| formula | symmetry | system | functional | remark | result | observed |
|---|---|---|---|---|---|---|
| Li₃Nb₄O₇F | P6₃mc, hexagonal | - | HSE06 | - | calculated smallest direct gap 2.06 eV; density ρ 5.66 g/cc; energy above the convex hull of competing phases 94 meV per atom | - |
| ordered CdSb₀.₅As₁.₅ | C2, monoclinic | - | HSE06 | - | calculated smallest direct gap 1.38 eV | - |
| Ba₃Nb₅O₁₄N | P4bm, tetragonal | - | r2SCANh | - | calculated smallest direct gap 1.70 eV; calculated E_g (with SOC) 1.69 eV; density ρ 5.73 g/cc; energy above the convex hull of competing phases 43 meV per atom | - |
| O₂F₂ | C2, monoclinic | - | HSEsol | - | calculated smallest direct gap 6.66 eV; density ρ 1.44 g/cc; energy above the convex hull of competing phases 35 meV per atom | O2F2 (solid): density 1.912 g/cm³ (108 K) |
| Sr₂La₃Sb₃O₁₄ | R3̄m, rhombohedral | spin polarization neglected | r²SCAN | - | calculated smallest direct gap 3.07 eV | - |
| Pd₂S₃ | Pmmn, orthorhombic | - | HSE06 | - | calculated smallest direct gap 1.22 eV | - |
| CaDyTiNbO4N2 | P21 | - | HSE06 | 4f levels left out | calculated smallest direct gap 3.06 eV | - |
| Pb4AsP3 | P-3 | - | HSE06 | - | calculated smallest direct gap 0.99 eV | - |
| FeGaN2 | I-42d | - | HSE06 | - | calculated smallest direct gap 3.44 eV; calculated E_g (with SOC) 3.13 eV | - |
| Gd₇ScW₁₂O₄₈ | R3, rhombohedral | - | HSE06 | - | calculated smallest direct gap 6.19 eV; density ρ 4.42 g/cc; energy above the convex hull of competing phases -18 meV per atom | - |
| LaDyTi₂O₅S₂ | C2/m, monoclinic | - | HSE06 | 4f levels left out | calculated smallest direct gap 2.01 eV; calculated E_g (with SOC) 1.96 eV | - |
| AgNbO₃ | R3c, rhombohedral | - | HSE06 | - | calculated smallest direct gap 3.48 eV | AgNbO3 (Pbcm): band gap 2.8 eV (polycrystal, UV-vis absorption) |
| Ag₂CuAsSe₄ | I4̄, tetragonal | - | HSE06+D3 | - | calculated smallest direct gap 0.67 eV; density ρ 5.96 g/cc; energy above the convex hull of competing phases 30 meV per atom | - |
| ordered W₀.₅Mo₀.₅S₂ | P6̄m2, hexagonal | - | r2SCAN+rVV10 | - | calculated smallest direct gap 1.59 eV | W0.5Mo0.5S2 (alloy, P63/mmc): smallest direct gap 1.92 eV (80 K, reflectance) |
| LiY₂TaO₆ | P2₁/c, monoclinic | - | HSE06 | - | calculated smallest direct gap 5.97 eV; density ρ 6.40 g/cc; energy above the convex hull of competing phases 36 meV per atom | - |
| AcCdPO | R-3m | - | HSE06 | - | calculated smallest direct gap 1.94 eV | - |
| Ca₆FeN₅ | Pnma, orthorhombic | - | HSE06 | - | calculated smallest direct gap 1.62 eV | - |
| SrPt2As2 | P21/c | - | HSE06 | - | calculated smallest direct gap 1.16 eV; energy above the convex hull of competing phases 21 meV per atom | - |
| Sc₁₀O₆Se₉ | C2/m, monoclinic | - | HSE06 | - | calculated smallest direct gap 2.29 eV | - |
| Li₂AuAlSb₂ | I4̄2d, tetragonal | - | HSE06 | - | calculated smallest direct gap 0.86 eV; density ρ 6.20 g/cc | - |
| Li₂Ca₃Ge₂Te₄Se₂ | R3̄m, rhombohedral | - | HSE06 | - | calculated smallest direct gap 2.35 eV; calculated E_g (with SOC) 1.98 eV | - |
| NaAlTe₂ | P1̄, triclinic | - | HSE06 | - | calculated smallest direct gap 2.73 eV | - |
| TaSiO₄ | C2/m, monoclinic | - | HSE06 | - | calculated smallest direct gap 1.64 eV; density ρ 7.85 g/cc; energy above the convex hull of competing phases 171 meV per atom | - |
| BeB₁₀C₄ | C2, monoclinic | - | HSE06 | - | calculated smallest direct gap 2.27 eV | - |
| NaYMgTeSe₂ | R3m, rhombohedral | - | HSE06 | - | calculated smallest direct gap 2.44 eV | - |
| TiW₂O₈ | C2/c, monoclinic | - | r2SCANh | - | calculated smallest direct gap 3.95 eV; calculated E_g (with SOC) 3.90 eV; density ρ 6.73 g/cc; energy above the convex hull of competing phases 40 meV per atom | - |
| CdInGeAsSeBr₂ | P3m1, trigonal | - | r2SCANh | - | calculated smallest direct gap 1.52 eV; density ρ 5.02 g/cc; energy above the convex hull of competing phases 40 meV per atom | - |
| Tb₂CoGeO₆ | P2₁/c, monoclinic | - | HSE06 | 4f levels left out | calculated smallest direct gap 4.33 eV; calculated E_g (with SOC) 4.29 eV | - |
| PbBi2MgTi2O9 | P3c1 | - | HSE06 | - | calculated smallest direct gap 4.10 eV; calculated E_g (with SOC) 3.72 eV; density ρ 7.82 g/cc; energy above the convex hull of competing phases 32 meV per atom | - |
| ThCl₂ | P6₃/mmc, hexagonal | - | HSE06 | - | calculated smallest direct gap 1.36 eV | - |
| TbNbO4 | C2/c | - | HSE06 | 4f levels left out | calculated smallest direct gap 5.37 eV | - |
| ordered BeSe₀.₈S₀.₂ | P3m1, trigonal | - | HSE06 | - | calculated smallest direct gap 4.23 eV | - |